At the PET-OMAD-S (machine-learned potential) level, ordered CoGe<sub>0.5</sub>Si<sub>0.5</sub> [P2<sub>1</sub>, #4] ((100)-plane biaxial strain: -1.6%) shows an E<sub>strained</sub> − E<sub>unstrained</sub> of 6.313 meV atom⁻¹ and a half-trace of the in-plane stress tensor (compression negative) of -5.767 GPa. According to PBEsol, ScMg<sub>2</sub>Se<sub>3</sub>F [P-6m2, #187] has a total (electronic + ionic) dielectric constant of 22.3. According to SevenNet-0 (machine-learned potential), Cu2HgSnS4 [Pmn21] has an E<sub>form</sub> of -0.30 eV/atom. At the r2SCAN level, Ba<sub>2</sub>TiPbO<sub>6</sub> [Fm-3m, #225] (remark: doubtful) shows an orientationally averaged effective hole mass (harmonic average) of 1.225 m0. At the PBE level, BaMn<sub>2</sub>As<sub>2</sub> [I4/mmm, #139] (remark: not the ground state) shows a mass density of 6.435 g/cc, an average distance from each atom to its closest neighbor of 2.607 Å, a unit cell dimension a of 3.898 Å, a unit cell dimension c of 13.48 Å and a mean distance d<sub>avg</sub> of the 4 nearest atoms from the Mn site of 2.416 Å. Experimentally, it has a = 4.169, c = 13.473 Å (tetragonal ThCr2Si2-type, single crystal, 293 K, single-crystal x-ray diffraction). At the PBEsol level, InGaAlP<sub>3</sub> [P6<sub>3</sub>mc, #186] shows an E<sub>form</sub> of -0.36 eV/atom. According to PBE, Ge3Sn3N8 [Pm] (+1% uniaxial strain along [001]) (remark: doubtful) has an orientationally averaged effective hole mass (harmonic average) of 2.030 m0. At the PBEsol level, Mg<sub>2</sub>SnGeO<sub>6</sub> [Cm, #8] ((100)-plane biaxial strain: +1.6%) shows an E<sub>strained</sub> − E<sub>unstrained</sub> of 3.365 meV atom⁻¹ and a half-trace of the in-plane stress tensor (compression negative) of 3.026 GPa. At the MACE-MPA-0 (machine-learned potential) level, PdNi<sub>7</sub>Si<sub>8</sub> [Pm, #6] ((010)-plane biaxial strain: -0.5%) shows a cell volume per atom of 12.4 Å³ per atom. At the TPSS level, VNiF [R3m, #160] ((0001)-plane biaxial strain: -2.25%) shows a density of states N(E) averaged over approximately E<sub>F</sub> ± 0.2 eV of 0.875 states/eV per atom and an average band velocity magnitude at E<sub>F</sub> of 2.941 10⁵ m/s. At the PBE level, ScTaO4 [Cmc21] (at 6 GPa) shows a cell volume per atom of 12.2 Å³ per atom. According to PBEsol, β-Mg3As2 [P-3m1] has an E<sub>form</sub> of -0.61 eV/atom. As measured, Mg3As2 (phase not stated) has a formation enthalpy of -371.5 kJ/mol, or -0.7701 eV/atom (298 K). According to LDA, LaNi2Ge2 [I4/mmm] (-1% uniaxial strain along [001]) has a cell volume per atom of 16.5 Å³ per atom. At the optB88-vdW level, TiN shows a cell volume per atom of 9.6 Å³ per atom. In experiments on it, the volume is 9.49 Å³/atom (diffraction). At the LDA level, cubic CsPbBr3 [Pm-3m] (-0.75% biaxial strain in the (001) plane) shows an orientationally averaged effective hole mass (harmonic average) of 0.101 m0, an E<sub>strained</sub> − E<sub>unstrained</sub> of 1.063 meV atom⁻¹ and a half-trace of the in-plane stress tensor (compression negative) of -0.535 GPa. As measured, unstrained CsPbBr3 (Pnma) has a hole mass of 0.26 m_e (angle-resolved photoelectron spectroscopy). At the WC level, hexagonal YAlO<sub>3</sub> (pressurized to 4 GPa) (remark: doubtful: it includes the strain energy of another functional's geometry) shows an enthalpy relative to the R32 phase of -134.4 meV atom⁻¹. According to PBEsol, rock-salt VC [Fm-3m] has an E<sub>form</sub> of -0.53 eV/atom. In the lab, it shows a formation enthalpy of -24.1 kcal/mol (cubic face-centered). According to PBEsol, Ag2CuIn [P3m1] (+0.75% biaxial strain in the (0001) plane) has an E<sub>strained</sub> − E<sub>unstrained</sub> of 0.561 meV atom⁻¹ and a half-trace of the in-plane stress tensor (compression negative) of 0.925 GPa. According to PET-OMat-S (machine-learned potential), Ba<sub>2</sub>TiSnO<sub>6</sub> [Fm-3m, #225] has a softest optical mode frequency at q = 0 (negative if unstable) of 117.6 cm^-1. At the LDA level, orthorhombic Co<sub>2</sub>Si shows a total magnetic moment per atom of 0.00 Bohr magnetons per atom. At the LDA (VWN) level, PtNi<sub>3</sub>Si<sub>4</sub> [Pmc2<sub>1</sub>, #26] (+2% [100] uniaxial strain) shows a density of states N(E) averaged over approximately E<sub>F</sub> ± 0.4 eV of 0.269 states/eV per atom. According to MACE-MPA-0 (machine-learned potential), Fe<sub>2</sub>Co<sub>2</sub>Ni [R3m, #160] has an E<sub>form</sub> of 0.06 eV/atom. At the PBEsol level, InB<sub>2</sub>AlP<sub>4</sub> [Amm2, #38] (+2% [001] uniaxial strain) shows a unit cell dimension a of 3.494 Å, a cell parameter along the b axis of 6.987 Å, a unit cell dimension c of 21.91 Å, a mass density of 3.566 g/cc, an average distance from each atom to its closest neighbor of 2.137 Å and a minimum first-shell coordination distance d<sub>min</sub> of B of 2.025 Å. According to MACE-MPA-0 (machine-learned potential), Al<sub>4</sub>P<sub>2</sub>BiSb [Pmm2, #25] (-1.2% [010] uniaxial strain) has a cell volume per atom of 25.3 Å³ per atom.